{"formula": "wurtzite indium monoarsenide", "case": "(10-10)-oriented surface, 11.2 Å film", "xc": "HSE06+D3(BJ)", "calculated direct band gap [eV]": 1.201, "experiment": "InAs (wurtzite, P63mc): band gap = 0.48 eV (nanostructure, 10 K, polarized photocurrent spectroscopy)"}
{"formula": "MgCdZn2O4", "sg": "I-42m, #121", "xc": "SevenNet-0 (machine-learned potential)", "mean atomic volume [A^3/atom]": 13.4}
{"formula": "Ge4NF4Cl", "sg": "Cm, #8", "case": "2D sheet, 1 layer", "xc": "HSE06@PBE", "remark": "doubtful", "IP [eV]": 5.98}
{"formula": "Sn3SiO8", "sg": "Cmmm", "case": "neutral O vacancy (next to 3 Sn), 24-atom cell, from the pure elements", "xc": "PBE", "formation energy E_f [eV]": 3.90}
{"formula": "In3GaSe2S2", "sg": "R3m", "xc": "r²SCAN+D4", "calculated widest band gap in the vicinity of the Fermi level [eV]": 0.990, "calculated HOMO-LUMO gap [eV]": 0.990}
{"formula": "PbCdTe2", "sg": "R-3m, #166", "case": "Al_Pb center, 25% Al", "xc": "PBEsol", "cell length a [Å]": 4.358, "unit-cell edge length c [Å]": 21.02, "average distance from the dopant site to its 6 nearest neighbors [Å]": 2.946, "lattice volume change on a per-atom basis [%]": -3.469}
{"formula": "Ga4As3Sb", "sg": "R3m, #160", "case": "Si_As center (site 2 of 3), 1 in 12", "xc": "r2SCAN", "cell length a [Å]": 4.075, "unit-cell edge length c [Å]": 40.28, "average distance from the dopant site to its 4 nearest neighbors [Å]": 2.389, "lattice volume change on a per-atom basis [%]": -0.528}
{"formula": "PtNi2CuAl6", "sg": "P3m1, #156", "case": "(11-20)-oriented surface, 6.1 Å film", "xc": "r2SCAN", "remark": "doubtful", "average DOS within approximately ±0.2 eV of the Fermi level [states/eV per atom]": 0.406}
{"formula": "AgTe2Se", "sg": "I4/mmm, #139", "xc": "r²SCAN+D4", "formation energy [eV per atom]": -0.02}
{"formula": "ScInAl2O6", "sg": "R3", "xc": "PBE", "calculated VBM–CBM gap [eV]": 3.53}
{"formula": "YSc4N5", "sg": "I4/m, #87", "case": "(110)-oriented surface, 15.3 Å film", "xc": "PBEsol", "calculated VBM–CBM gap [eV]": 0.24}
{"formula": "SiO2", "sg": "Pna21", "case": "(100) surface, 10.2 Å film", "xc": "LDA", "E_vac − E_CBM [eV]": 4.95, "experiment": "SiO2 (amorphous): electron affinity = 0.9 eV (298 K)"}